First-principles data

We ran HSE06 on CdBiO2I (space group P4mm) and found that its calculated bandgap energy is 2.59 eV. In experiments on CdBiO2I (alloy, I4/mmm), the band gap is 2.52 eV (nanostructure, optical absorption edge).
We ran r2SCAN+rVV10 on WAlCsSi2N5 (space group P3m1) and found that its calculated bandgap energy is 0.00 eV.
We ran r2SCAN+rVV10 on K2Zn3Se4 (space group P-4m2) and found that its calculated bandgap energy is 1.59 eV. Experiment gives K2Zn3Se4 (P2/c) a band gap of 2.97 eV (powder, diffuse reflectance).
When CsPd2Ti4Te8 (space group R-3m) is calculated with r2SCAN+rVV10, the calculated bandgap energy is 0.00 eV.
We ran G0W0 with spin-orbit coupling on Bi3AsO6 (space group P21) and found that its calculated bandgap energy is 3.07 eV.
We ran r2SCAN on Hf2ON2 (space group Ibca) and found that its calculated bandgap energy is 2.38 eV.
We ran DD-r2SCANH with spin-orbit coupling on ordered Ge0.75Si0.25O2 (space group P3121) and found that its calculated bandgap energy is 8.10 eV.
When Be3WN4 (space group Pmn21) is calculated with HSE06, the calculated bandgap energy is 4.16 eV.
When Cd7Hg7GdLiTe8Se8 (space group P1) is calculated with HSE06, the calculated bandgap energy is 0.76 eV.
When ordered Sn0.5Si0.5O2 (space group I41/amd) is calculated with evGW0, the calculated bandgap energy is 5.38 eV.
We ran HSE06 on ordered Ga0.2Al0.8As0.6P0.4 (space group Cmc21) and found that its calculated bandgap energy is 2.26 eV.
When CdAg12Ca5Te12 (space group P-1) is calculated with HSEsol, the calculated bandgap energy is 0.92 eV.
We ran DD-r2SCANH with spin-orbit coupling on hexagonal Ga2S3 and found that its calculated bandgap energy is 3.48 eV. Experiment gives Ga2S3 (Cc) a band gap of 2.8 eV.
When Al23Ge6RuO48 (space group Pm) is calculated with HSE06, the calculated bandgap energy is 2.95 eV.
We ran PBEsol on IrGe (space group Pnma) and found that its calculated bandgap energy is 0.00 eV. As measured, it has a band gap of 0 eV (B13, MnP type, a metal, no gap).
When WHfMgN4 (space group P4122) is calculated with HSE06, the calculated bandgap energy is 2.52 eV.
We ran HSE06 on MgSrSi (space group Pnma) and found that its calculated bandgap energy is 0.36 eV.
We ran HSE06 on WSi2N4 (space group P63/mmc) and found that its calculated bandgap energy is 3.00 eV.
When ordered Ba0.5Sr0.5SnSe2 (space group P2) is calculated with HSE06, the calculated bandgap energy is 2.00 eV.
We ran HSE06 on HfCuKSe3 (space group Pnma) and found that its calculated bandgap energy is 1.16 eV. When HfCuKSe3 (P21/m) is measured, the band gap is 1.3 eV (powder, diffuse reflectance).
When Li11AgZr4Nb4Te8O48 (space group P1) is calculated with r2SCANh, the calculated bandgap energy is 2.97 eV.
When MoSb2O8 (space group P2/c) is calculated with r2SCAN, the calculated bandgap energy is 2.36 eV.
When TlTi11Ge11TaO48 (space group Amm2) is calculated with r2SCAN, the calculated bandgap energy is 1.70 eV.
When B1 CaO is calculated with HSEsol, the calculated bandgap energy is 5.21 eV. In experiments on it, the band gap is 7.0 eV.
When Re2Mo3Ba3Tl2O20 (space group I41/a) is calculated with HSE06, the calculated bandgap energy is 3.76 eV.
We ran HSE06 on GdPS4 (space group I41/acd) and found that its calculated bandgap energy is 3.28 eV.
We ran HSE06 on NiMn3O8·4H2O (space group P-1) and found that its calculated bandgap energy is 2.34 eV.
We ran HSE06 on Dy15H4O15F11 (space group Cm) (remark: 4f levels left out) and found that its calculated bandgap energy is 4.97 eV.
When ilmenite CdSnO3 (space group R-3) is calculated with an optimally tuned hybrid with spin-orbit coupling, the calculated bandgap energy is 3.37 eV. In experiments on it, the band gap is 3.07 eV (ilmenite).
When InSe (space group C2/m) is calculated with HSE06, the calculated bandgap energy is 1.78 eV. Experimentally, InSe (phase not stated) has a band gap of 1.26 eV (direct).
When MgSiTeO6 (space group P312) is calculated with r2SCAN, the calculated bandgap energy is 3.98 eV.
When SnMgCa5O8 (space group Immm) is calculated with HSE06, the calculated bandgap energy is 4.96 eV.